Calculated properties

With SevenNet-0 (machine-learned potential), we obtain for rhombohedral LaNiO3 an atomic volume of 11.7 Å³ per atom. When it is measured, the volume is 11.25 Å³/atom (diffraction).
With DFT-PBEsol, we obtain for Sr2Mn3Bi2O2 (I4/mmm) (NM calculation) an atomic volume of 18.3 Å³ per atom.
With CAM-B3LYP, we obtain for zinc-blende GaN (-1.6% uniaxial strain parallel to [110]) an atomic volume of 11.3 Å³ per atom. Experiment gives unstrained GaN (P63mc) a volume of 11.52 Å³/atom (diffraction).
With DFT-PBEsol, we obtain for MnFe2Pd2Ni7 (Pmm2) an atomic volume of 11.5 Å³ per atom.